Within PBEsol, Ba3BiCa3H3Sb2 [R32] is found to have a B0 of 35 GPa.
Within PBEsol, ScPtAu [I4mm] is found to have a B0 of 153 GPa.
Within SevenNet-l3i5 (machine-learned potential), HfMoN4Zr2 [Pmmm] is found to have a B0 of 277 GPa.
AuRhO2 [R-3m] was studied in optB88-vdW, where its B0 equals 176 GPa.
Within PET-OMat-S (machine-learned potential), Mg4VO5 [I4/m] (remark: not the ground state) is found to have a B0 of 142 GPa.
AsInS4 [I-4] was studied in PET-OMat-S (machine-learned potential), where its B0 equals 13 GPa.
LaNiRu [Imma] was studied in PET-OMat-S (machine-learned potential), where its B0 equals 115 GPa.
Al3InPSb3 [R3m] was studied in PET-MAD-S 1.6 (machine-learned potential), where its B0 equals 53 GPa.
AsCl4Sb3Te4 [Cm] was studied in PET-MAD-S 1.6+D3(BJ) (machine-learned potential), where its B0 equals 15 GPa.
CaLa2Se3 [P-3m1] was studied in PET-OMat-S (machine-learned potential), where its B0 equals 58 GPa.
Within PET-OMAD-S (machine-learned potential), Ge3SiTiW [C2] is found to have a B0 of 157 GPa.
Within HISS, LiSScTe [P3m1] is found to have a B0 of 48 GPa.
Within PBEsol, ScZrSi2Bi2 [P4mm] is found to have a B0 of 87 GPa.
gamma-CuBr [F-43m] (at 2 GPa) was studied in PBEsol, where its B0 equals 65 GPa. In experiments on CuBr (F-43m), the bulk modulus is 36.6 GPa (powder, high-pressure neutron diffraction).
PbB2ZrSO5 [P1] was studied in SevenNet-l3i5 (machine-learned potential), where its B0 equals 53 GPa.
ClPSe [R3m] was studied in rev-vdW-DF2, where its B0 equals 33 GPa.
Within SevenNet-l3i5 (machine-learned potential), Al2Pt5Zn [Cmmm] is found to have a B0 of 205 GPa.
Within PBEsol, Pb2S3TeZn2 [Pm] is found to have a B0 of 46 GPa.
Within MACE-MPA-0 (machine-learned potential), AuBa2Mg [P3m1] is found to have a B0 of 12 GPa.
Be2Mg2Se3Te [R3m] was studied in PET-MAD-S 1.6 (machine-learned potential), where its B0 equals 50 GPa.
Within PBEsol, Al6CuIrTi [P4mm] is found to have a B0 of 106 GPa.
PbSSeSn [R3m] was studied in LDA, where its B0 equals 61 GPa.
Within r2SCAN, Na2MnSnS4 [I-4] is found to have a B0 of 29 GPa.
GaPTi2 [R-3m] was studied in PBEsol, where its B0 equals 117 GPa.